First-principles data

According to r²SCAN, SmAu2Al2 (P4/nmm) has a shear modulus of 42.1 GPa, a Young's modulus of 112 GPa, a Poisson ratio of 0.33, a density of 10 g/cm³, a hydrostatic bulk modulus of 111 GPa and a universal anisotropy index of 0.25.
According to r²SCAN, TiHfO4 (P1) has a shear modulus of 76.4 GPa, a Young's modulus of 202 GPa, a Poisson ratio of 0.32, a density of 7.18 g/cm³, a hydrostatic bulk modulus of 178 GPa and a universal anisotropy index of 0.83. In experiments on TiHfO4 (Pbcn), the density is 7.21 g/cm³. In experiments on TiHfO4 (columbite-type (alpha-PbO2), disordered cations, Pbcn), the bulk modulus is 147 GPa (ceramic, 300 K, high-pressure x-ray diffraction).
According to r²SCAN, Ga2Pt2YSr (P-3m1) has a shear modulus of 28.7 GPa, a Young's modulus of 77.2 GPa, a Poisson ratio of 0.34, a density of 8.89 g/cm³, a hydrostatic bulk modulus of 76.7 GPa and a universal anisotropy index of 0.36.
According to r²SCAN, InNi6Te2 (I4mm) has a shear modulus of 52.5 GPa, a Young's modulus of 137 GPa, a Poisson ratio of 0.31, a density of 8.81 g/cm³, a hydrostatic bulk modulus of 119 GPa and a universal anisotropy index of 0.23.
According to r²SCAN, VNi3Te2Se2 (Cmm2) has a shear modulus of 21.7 GPa, a Young's modulus of 55.3 GPa, a Poisson ratio of 0.28, a density of 6.15 g/cm³, a hydrostatic bulk modulus of 40.0 GPa and a universal anisotropy index of 0.18.
According to r2SCAN+rVV10, BiHfCa (P4/nmm) has a shear modulus of 37.4 GPa, a Young's modulus of 93.8 GPa, a Poisson ratio of 0.25, a density of 8.78 g/cm³, a hydrostatic bulk modulus of 62.5 GPa and a universal anisotropy index of 0.60.
At the r²SCAN level, InPd2La2 (P4/mbm) shows a shear modulus of 27.6 GPa, a Young's modulus of 73.7 GPa, a Poisson ratio of 0.34, a density of 8.09 g/cm³, a hydrostatic bulk modulus of 75.2 GPa and a universal anisotropy index of 0.35. As measured, it has a bulk modulus of 48 GPa (linear compressibilities under hydrostatic pressure).
At the r²SCAN level, Sr2LaCu3O6 (P4/mmm) shows a shear modulus of 44.0 GPa, a Young's modulus of 117 GPa, a Poisson ratio of 0.33, a density of 5.80 g/cm³, a hydrostatic bulk modulus of 114 GPa and a universal anisotropy index of 2.1.